According to PET-OMAD-S (machine-learned potential), the (111) face of fcc tin (d_slab = 13.7 Å) has an E_surf of 0.37 J/m2. Measurements on Sn (I41/amd) find a mean surface energy of 0.685 J/m² (solid-vapour, at the melting point).
At the WC level, the (11-20) face of rhombohedral bismuth (R-3m, No. 166) (d_slab = 6.9 Å) shows an E_vac − E_VBM of 4.47 eV.
According to DFT (PBE), a neutral missing tungsten atom (v_W) in NbW2 (I4/mmm, No. 139) (27-site supercell) has an average DOS within approximately ±0.4 eV of the Fermi level of 0.586 states/eV per atom.
At the DFT (PBEsol) level, Pb substituting for Li in LiVO3 (R-3) (12.5% Pb) shows a calculated largest eigenvalue gap in the neighborhood of the Fermi level of 1.067 eV and a calculated E_gap (HOMO-LUMO) of 0.324 eV. In the lab, undoped LiVO3 (C2/c) shows a band gap of 3.1 eV (powder, 295 K, diffuse reflectance).
According to rev-vdW-DF2, a sheet of PbBr2 (Pnma) (2 layers) (remark: doubtful) has a direction-averaged hole mass m_h (harmonic mean) of 1.288 mₑ.
According to r2SCAN+rVV10, the (010) face of GaAlO3 (Cc, No. 9) (d_slab = 5.6 Å) (remark: doubtful: it includes the strain energy of another functional's geometry) has an E_surf of 1.30 J/m2.
According to r2SCAN meta-GGA, a neutral Sb vacancy (next to 4 In) in In3Ga2As3Sb2 (Cm) (30-atom cell) has a mean outward displacement of first-shell atoms from the defect site of -0.333 angstrom and a largest atomic shift in the host crystal of 0.572 angstrom.
According to DFT (PBEsol), the (001) face of Ti2CrN3 (Immm, No. 71) (d_slab = 17.5 Å) has an average DOS within approximately ±0.2 eV of the Fermi level of 0.384 states/eV per atom, a DOS spin polarization near E_F of -7.83 % and a maximum spin magnetic moment on a single atom of 2.099 μ_B.
According to r2SCAN meta-GGA, the (11-20) face of WC-type niobium nitride (d_slab = 8.9 Å) has an electron work function of 4.14 eV. Measurements on NbN (phase not stated) find a work function of 3.92 eV.
According to PBEsol+D3, a sheet of HgSbSe3 has an electron affinity of 4.87 eV.
According to DFT (PBEsol), PtNiGeSi (P4mm) has a V/N of 13.7 Å3/atom.
At the DFT (PBE) level, a neutral niobium-on-antimony antisite defect (Nb_Sb) in Nb6AlSb (Pm-3, No. 200) (32-site supercell) shows an average DOS within approximately ±0.4 eV of the Fermi level of 1.045 states/eV per atom.
According to DFT (PBE), a (001)-oriented slab of ZnPt (~7 Å thick, outermost Pt replaced by Hg) (remark: doubtful) has an average DOS within approximately ±0.2 eV of the Fermi level of 0.462 states/eV per atom.
At the DFT-LDA level, zirconium monosulfide (P4/nmm, No. 129) shows a V/N of 16.9 Å3/atom. In experiments on ZrS (P4/nmm), the volume is 19.88 Å³/atom (diffraction).
At the DFT-LDA level, a two-dimensional crystal of orthorhombic germanium selenide (N = 2 layers) shows an electron affinity of 3.78 eV. In experiments on GeSe (Pnma), the electron affinity is 4.27 eV (ionisation energy less the band gap).
At the HSE06 hybrid DFT level, alpha-gallium germanium telluride shows a calculated lowest direct bandgap of 0.694 eV.